How well do first-principles methods describe rock-salt YSb (Fm-3m)?

Bulk modulus. Calculations give 61.2 GPa with SCAN, 63.72 GPa with r2SCAN+SOC, 54.7 GPa with BLYP, 64 GPa with r²SCAN, 60.7 GPa with GGA-PBE, 70.3 GPa with DFT-LDA, 56.3 GPa with RPBE, 67.6 GPa with HSEsol, 59.5 GPa with rVV10, 63.4 GPa with PBEsol, Reuss's bound at 300 K, on the crystal relaxed again in that, 64.3 GPa with PBE0, 65.49 GPa with GGA-PBEsol, 56.6 GPa with PET-MAD, Reuss's bound at 300 K, on a structure that the potential relaxed and DFT didn't and 59.23 GPa with PET-OMat-S (machine-learned potential). In the lab it is 58 GPa (synchrotron powder X-ray diffraction under pressure).

Lattice constant a. Calculations give 6.21 Å with r²SCAN, 6.304 Å with LAK, 6.201 Å with r2SCAN0, 6.205 Å with GGA-PBE, 6.174 Å with MS2, 6.194 Å with PBE0, 6.098 Å with revPBE+D3, 6.263 Å with RPBE, 6.118 Å with GGA-PBEsol, 6.309 Å with BLYP, 6.06 Å with DFT-LDA, 6.192 Å with HSE, 6.278 Å with B3LYP and 6.198 Å with SCAN. In the lab it is 6.165 Å (single crystal, 293 K, single-crystal X-ray diffraction).

Cohesive energy. Calculations give 4.72 eV/atom with the RPA on formation and cohesion (on PBE's orbitals), 4.7 eV/atom with the RPA on formation and cohesion (on PBEsol's orbitals), 4.62 eV/atom with GGA-PBE, 4.73 eV/atom with r²SCAN, 4.97 eV/atom with r2SCAN+rVV10 and 4.87 eV/atom with the RPA on formation and cohesion (on r2SCAN's orbitals). Measurements give 911 kJ/mol, or 4.72 eV per atom (heats of formation).